Calculated properties

Calculations on WNpUB6 [P6mm] with r2SCAN meta-GGA yield a formation energy from the elements of -0.52 eV/atom.
With r²SCAN+rVV10, we obtain for CH4O3Se [P-1] a net magnetization of 0.00 Bohr magnetons per atom.
With r²SCAN+rVV10, we obtain for Cu2Ba3Cs2Sb2S10 [C2/m] a formation energy from the elements of -1.27 eV/atom.
Calculations on TlFeO2 [Ima2] with r²SCAN linear response, mean field yield a linear-response MFA antiferromagnetic transition temperature T_N of 1475 K.
Calculations on K2Tl4C3O9 [Cm] (gap: HSE06, wavelength: 589, thickness: 500) with r2SCAN meta-GGA yield a calculated E_P at the smallest direct gap of 0.18 eV.
With DFT (PBE), we obtain for Zn3Be2O5 [Cmc21] a formation energy from the elements of -1.91 eV/atom.
Calculations on Ge2H7Cl3 [P1] with r²SCAN+D4 yield a V/N of 18.3 Å³ per atom.
With r²SCAN+U, we obtain for TiNiO2F2 [I4_1md] a largest altermagnetic band splitting of 0.32 eV, an avg. altermagnetic splitting ΔE_avg of 0.093 eV and an energy by which the lowest altermagnetic ordering is favored over its best non-AM competitor of 1.2 meV per magnetic atom.
Calculations on Mn4Li6Sb5 [I-4] with r2SCAN meta-GGA yield a net magnetization of 1.27 Bohr magnetons per atom.
With HSE06 hybrid DFT, we obtain for SnBaLi2S4 [I-42m] a calculated energy band gap of 3.51 eV. In the lab, it shows a band gap of 3.07 eV (powder).
Calculations on anticotunnite Cs2S with r2SCAN meta-GGA yield a ρ_calc of 4.05 g cm⁻³, an energy relative to the most stable decomposition products of 5 meV/atom and a cohesion energy of 2.66 eV/atom. As measured, it has a density of 4.15 g/cm³ (pycnometric) and a cohesive energy of 2.74 eV per atom (heats of formation).
Calculations on CrRbCl4 [P4/mmm] with r²SCAN+U yield a V/N of 28.9 Å³ per atom.